Calculated properties

crystal & symmetry & case & expt. & functional & remark & result \\
\hline
B2 LiPd & - & +2% (111) biaxial strain & unstrained LiPd (Pm-3m): volume 13.31 Å³/atom (diffraction) & HSE06 & - & V/N 13.5 Å³ per atom \\
half-Heusler HfPtGe & - & +1.6% (111) biaxial strain & - & HSE06 & - & calculated smallest direct gap 1.696 eV \\
ScPOTeSe$_{2}$ & P1 & in the AlPOTeSe$_{2}$ lattice & - & r²SCAN & - & average nearest-neighbor distance 1.983 angstrom; Sc-site bond distance averaged over the first neighbor shell 1.953 angstrom \\
In$_{2}$GaAlTe$_{4}$ & C2 & - & - & PET-MAD-S 1.6 (machine-learned potential) & - & V/N 33.6 Å³ per atom \\
CuGa$_{5}$O$_{8}$ & F$\bar{4}$3m & - & - & LDA & doubtful: it includes the strain energy of another functional's geometry & E$_{f}$ -1.90 eV/atom \\
cubic GaP & - & - & volume 20.24 Å³/atom (diffraction) & GGA-PBEsol & - & V/N 20.1 Å³ per atom \\
Zn$_{2}$GeO$_{4}$ & I$\bar{4}$2m & - & Zn2GeO4 (R-3): band gap 4.68 eV & r²SCAN & - & calculated bandgap 2.65 eV \\
Ta$_{2}$NbSn$_{3}$Se$_{6}$ & P$\bar{6}$2m & - & - & MACE-MPA-0 (machine-learned potential) & - & V/N 24.2 Å³ per atom \\
Pb$_{3}$Sc$_{4}$O$_{9}$ & R$\bar{3}$ & - & - & GGA-PBEsol & - & m$_{h}$* (harmonic average over directions) 1.365 m_0; Hill shear modulus 55.47 GPa; E$_{VRH}$ 146.2 GPa; elastic stiffness constant C$_{11}$ 226.2 GPa; elastic stiffness constant C$_{12}$ 108.3 GPa \\
Zr3Ti3AgIn & R3 & - & - & LDA & - & E$_{f}$ -0.15 eV/atom \\
Rb$_{2}$PdF$_{5}$ & P4/mmm & (100)-plane biaxial strain: +2.4%, cell clamped out of plane & - & MS0 & - & average DOS within approximately ±0.2 eV of the Fermi level 0.071 states/eV per atom \\
Pt3In & R-3m & - & Pt3In (Pm-3m): volume 15.86 Å³/atom (diffraction) & GGA-PBEsol & - & V/N 15.9 Å³ per atom \\
WCuAl$_{4}$ & I4/mmm & - & - & EAM (force field) & - & min. optical phonon freq. at Γ (imag. as negative) -98.93 cm^-1 \\
BaCaCu & I4mm & - & - & PET-OMAD-S (machine-learned potential) & - & Hill shear modulus 11.25 GPa; E$_{VRH}$ 28.71 GPa; elastic stiffness constant C$_{11}$ 44.79 GPa; elastic stiffness constant C$_{12}$ 10.80 GPa; elastic stiffness constant C$_{13}$ 11.45 GPa; elastic stiffness constant C$_{33}$ 36.23 GPa \\
Heusler MnCo$_{2}$Sn & - & -3% (001) biaxial strain & unstrained MnCo2Sn (Fm-3m): volume 13.57 Å³/atom (diffraction) & r²SCAN & - & V/N 12.8 Å³ per atom \\
LiAuH2 & R-3m & -3% uniaxial strain along [11-20] & - & vdW-DF2 & without LO-TO splitting & top zone-centre optical mode 1904 cm^-1 \\
Hf3STe4Se & P1 & - & - & r2SCAN+D3(BJ) & - & E$_{f}$ -1.22 eV/atom \\
Zr2AgAs4 & P-4m2 & - & - & r²SCAN & - & min. optical phonon freq. at Γ (imag. as negative) 60.57 cm^-1 \\
NbCdI$_{4}$ & C2/m & - & - & vdW-DF-cx & - & V/N 32.9 Å³ per atom \\
Mg$_{3}$Sn$_{3}$S$_{2}$Se$_{4}$ & P$\bar{3}$m1 & - & - & PET-OMAD-S (machine-learned potential) & - & elastic stiffness constant C$_{44}$ 46.08 GPa; Voigt-Reuss-Hill Poisson ratio ν$_{VRH}$ 0.275; polycrystalline longitudinal elastic wave velocity v$_{l}$ 4.489 km/s; speed of sound (shear waves, polycrystal) 2.502 km/s; elastic Debye temperature θ$_{D}$ 295.4 K \\
InAl$_{3}$AsBi$_{3}$ & Amm2 & - & - & BEEF-vdW & - & V/N 32.9 Å³ per atom \\
vacancy-ordered double perovskite Cs$_{2}$ZrBr$_{6}$ & - & - & Cs2ZrBr6 (Fm-3m): optical gap 3.76 eV (nanostructure, UV-visible absorption onset) & r2SCANh & - & calculated smallest direct gap 3.879 eV \\
CaYPt$_{2}$ & Fm$\bar{3}$m & - & - & HSE06 & - & V/N 20.9 Å³ per atom \\
CdZn$_{2}$O$_{3}$ & P3m1 & - & - & MACE-MPA-0 (machine-learned potential) & - & V/N 13.8 Å³ per atom \\
CoSn$_{2}$ & I4/mcm & +2.4% [100] uniaxial strain, lateral dimensions fixed & - & PET-OMat-S (machine-learned potential) & without LO-TO splitting & top zone-centre optical mode 206 cm^-1 \\
TiPt$_{3}$S$_{6}$Se$_{2}$ & P3m1 & - & - & HSE06+D3(BJ) & doubtful: the gap is so narrow that the bands may be crossed or inverted & calculated smallest direct gap 0.188 eV \\
K$_{2}$TlBiI$_{4}$Br$_{2}$ & P1 & - & - & r²SCAN & - & V/N 44.9 Å³ per atom \\
K2LiSb & R3m & - & - & GGA-PBEsol & doubtful & ⟨ε$_{∞}$⟩ 7.385; average lattice thermal conductivity at 300 K 1.178 W m⁻¹ K⁻¹; lattice thermal conductivity κ$_{⊥}$ (normal to c) at 300 K 1.345 W m⁻¹ K⁻¹; κ$_{ph}$ ∥ c at 300 K 0.844 W m⁻¹ K⁻¹; average lattice thermal conductivity of the isotopically pure crystal at 300 K 1.185 W m⁻¹ K⁻¹; n$_{avg}$ (long-wavelength limit, mean over directions) 2.718 \\
CdZn$_{5}$S$_{3}$Se$_{3}$ & P3m1 & - & - & GGA-PBEsol & - & V/N 21.6 Å³ per atom \\
TiZr2MoN4 & P3m1 & - & - & r²SCAN & doubtful & elastic stiffness constant C$_{44}$ 123.8 GPa; Voigt-Reuss-Hill Poisson ratio ν$_{VRH}$ 0.261; polycrystalline longitudinal elastic wave velocity v$_{l}$ 8.088 km/s; speed of sound (shear waves, polycrystal) 4.603 km/s; elastic Debye temperature θ$_{D}$ 681.4 K \\
Cd$_{3}$Zn$_{2}$Se$_{2}$Te$_{3}$ & R3m & - & - & HSE06 & - & calculated smallest direct gap 1.211 eV \\
defect chalcopyrite CdIn2Te4 & I-4 & at 1 GPa & CdIn2Te4 (I-42m) at ambient pressure: highest zone-centre phonon 169 cm⁻¹ (infrared reflectivity) & GGA-PBEsol & without LO-TO splitting & top zone-centre optical mode 180 cm^-1 \\